Y3ScGa2Se6 in Cm, +1.6% biaxial strain in the (100) plane, other dimensions held
functional: DFT-HSE06
calculated bandgap: 0.0 eV

Mg2Y2Rh4SnSi3 in P-1, P-1 site ordering, fraction of unlike pairs = 42%
functional: DFT-HSE06
calculated bandgap: 0.0 eV

CaZrSe3 in Pnma, constrained to the SrZrSe3 lattice
functional: DFT-HSE06
calculated bandgap: 1.2 eV

C6FI2N3O6 in C2, 2 GPa
functional: HISS
calculated bandgap: 3.0 eV

C4H12Cl2PtS2 in P21/c, 1.5 GPa
functional: HSE06+D3
calculated bandgap: 4.1 eV

Bi2YS4Cl in C2/m, 1 GPa
functional: SCAN
calculated bandgap: 1.9 eV

MgSc2TiO in P4/mmm, on the lattice of MgSc2ZrO
functional: DFT-r2SCAN
calculated bandgap: 0.0 eV

NbOBr2 in C2/m
functional: DD-r2SCANH
calculated bandgap: 2.0 eV

Ti4NbGa3 in I4/mmm
functional: DFT-HSE06
calculated bandgap: 0.0 eV

ordered Ba0.5Ca0.5Pb2 in Pnma
functional: HISS+SOC
calculated bandgap: 0.0 eV

MnFe2Al in F-43m
functional: r2SCAN-L
remark: not the ground state
calculated bandgap: 0.0 eV

NbS3-I, +1.6% (001) biaxial strain, out-of-plane dimension fixed
functional: HSE06+D3
calculated bandgap: 1.2 eV
experiment: unstrained NbS3 (P-1): band gap = 1.0 eV (photoconduction edge)

orthorhombic SnSe in Pnma, shear strain of +6.75% between the [100] and [001] directions
functional: r2SCAN+rVV10
calculated bandgap: 0.8 eV
experiment: unstrained SnSe (orthorhombic (GeS-type, Pnma)): band gap = 0.99 eV (single crystal, 20 K, x-polarised optical absorption)

BeCd2Te2Se in Cm
functional: DFT-PBEsol
calculated bandgap: 0.7 eV

Ti2Pd3Au4 in C2/m, on the lattice of Hf2Pd3Au4
functional: HISS+SOC
calculated bandgap: 0.0 eV

Y2InGa2Sb5 in I4mm
functional: DFT-HSE06
calculated bandgap: 0.0 eV

Tl3GaAlSb5 in Imm2
functional: DFT-HSE06
calculated bandgap: 0.0 eV

MgPd3 in Pmmn
functional: WC
calculated bandgap: 0.0 eV

ordered Ge0.5Si0.5O2 in Fdd2, uniaxially strained by -1.5% along [001]
functional: DFT-r2SCAN
calculated bandgap: 5.2 eV

LaAgSbF in P4/nmm, uniaxially strained by -3% along [001]
functional: DFT-r2SCAN
remark: doubtful: the gap is so narrow that the bands may be crossed or inverted
calculated bandgap: 0.1 eV

Rb2K2AgAuAs2 in Pm, on the lattice of Rb2K2AgAuP2
functional: DFT-r2SCAN
calculated bandgap: 1.3 eV

LaZn4 in Cmcm, shear strain of +3.6% between the [001] and [100] directions
functional: DFT-PBEsol
calculated bandgap: 0.0 eV

C10H10Br2O2 in Cc
functional: r2SCAN+D3(BJ)
calculated bandgap: 1.9 eV

Pb3ZnSSe3 in Amm2, at 1.5 GPa
functional: evGW0@r2SCAN
calculated bandgap: 0.8 eV